Computed values

rVV10 predicts that carbon disulfide (CS2) in No. 64 (at 0.5 GPa) has an incompressibility of 12 GPa. r2SCAN predicts that Hf5TaAlC3 in No. 156 has a mean atomic volume of 16.2 Å3/atom. vdW-DF-cx gives Ga5N4Sb in No. 160 (-0.5% biaxial strain in the (0001) plane) an electronic density of states near the Fermi level (within about 0.2 eV) of 0.135 states/eV per atom. GW (G₀W₀@PBE) predicts that AgAuCl4 in C2/m (+4.5% uniaxial strain along [001]) has a calculated bandgap energy of 2.60 eV. r2SCAN predicts that Fe5B2Si in No. 140 (+2.4% uniaxial strain along [100]) has a mean atomic volume of 10.0 Å3/atom. HSE06 predicts that Cd4HgSe2Te3 in No. 160 has a lattice parameter a of 4.526 angstrom, a lattice constant c of 55.41 angstrom, a calculated density of 6.037 g/cc, a mean nearest-neighbour distance of 2.736 angstrom, a smallest first-neighbour distance of selenium of 2.664 angstrom and a maximum first-shell bond length around selenium of 2.723 angstrom. PBEsol+SOC gives PbCrF6 in No. 166 an electronic density of states near the Fermi level (within about 0.2 eV) of 0.773 states/eV per atom, a largest on-site spin moment of 1.923 Bohr magnetons and a maximum magnitude of the site-projected orbital moment of 0.122 Bohr magnetons. BEEF-vdW gives Cs3Rb2CuBiSb in No. 160 (at 2 GPa) a calculated minimum direct energy gap of 1.357 eV. r2SCAN predicts that ε-cobalt monosilicide (-1.5% biaxial strain in the (110) plane) has a mean atomic volume of 10.3 Å3/atom. In the lab, unstrained Rb2Pt3S4 (Fmmm) shows a volume of 25.59 Å³/atom (diffraction). MACE-MPA-0 (machine-learned potential) gives Rb2Pt3S4 in No. 69 (-3% biaxial strain in the (001) plane) (remark: doubtful: it relaxed to a cell whose proportions differ from the given one's by over 8%) a mean atomic volume of 25.6 Å3/atom. r2SCAN gives Sc2ZrNiCu2Al3 in No. 38 (+0.75% biaxial strain in the (100) plane) an electronic density of states near the Fermi level (within about 0.2 eV) of 0.486 states/eV per atom, a strain energy of 0.138 meV per atom and an average in-plane stress (σxx + σyy)/2 (tensile > 0) of 0.400 GPa. rVV10 predicts that C8H6F4 in No. 2 has a mean atomic volume of 9.3 Å3/atom. WC gives B7N3As2Sb2 in R3m (remark: doubtful: it includes the strain energy of another functional's geometry) an E_form of 0.32 eV/atom. Experimentally, Cl (Cmce) at ambient pressure has a highest zone-centre phonon of 540 cm⁻¹ (15 K, Raman spectroscopy). r2SCAN+D3(BJ) predicts that Cl in Cmce (at 1.5 GPa) (remark: without LO-TO splitting) has a highest phonon wavenumber at q = 0 (without LO–TO splitting) of 498 1/cm. optPBE-vdW predicts that Rh2MnSe6 in No. 12 (remark: doubtful: it includes the strain energy of another functional's geometry) has an E_form of -0.37 eV/atom. PBEsol+DMFT predicts that Fe4CoNi2 in Fmm2 (+2% biaxial strain in the (001) plane) has a largest persistent d-electron local moment in the paramagnet of 2.185 Bohr magnetons and a maximum short-time (τ = 0) d-shell moment of 2.546 Bohr magnetons. r2SCAN gives Hg2Mg5S4Se3 in No. 160 an E_form of -1.17 eV/atom. PBEsol predicts that Si2GeSn in No. 25 (+4.5% biaxial strain in the (001) plane) has a strain energy of 32.70 meV per atom and an average in-plane stress (σxx + σyy)/2 (tensile > 0) of 4.626 GPa. PBEsol gives Hf3Ti3Ir2 in No. 155 an electronic density of states near the Fermi level (within about 0.2 eV) of 1.193 states/eV per atom. r2SCAN predicts that RbCuMgS2 in Cmme has a softest optical mode frequency at q = 0 (negative if unstable) of -34.41 1/cm. Experimentally, unstrained ZnSnAs2 (I-42d) has a band gap of 0.67 eV. HSE06 predicts that chalcopyrite ZnSnAs2 in I-42d (-1.5% biaxial strain in the (001) plane) has a calculated minimum direct energy gap of 0.719 eV, a strain energy of 3.631 meV per atom and an average in-plane stress (σxx + σyy)/2 (tensile > 0) of -1.511 GPa. r2SCAN gives WPtGe in Pnma (on the lattice of TiPtGe) an electronic density of states near the Fermi level (within about 0.4 eV) of 0.480 states/eV per atom. HSE06 predicts that Na2NiH4 in No. 139 has an E_form of -0.19 eV/atom. SevenNet-l3i5 (machine-learned potential) predicts that Mg3Ag2P2Te in P4/mmm has a mean atomic volume of 20.0 Å3/atom.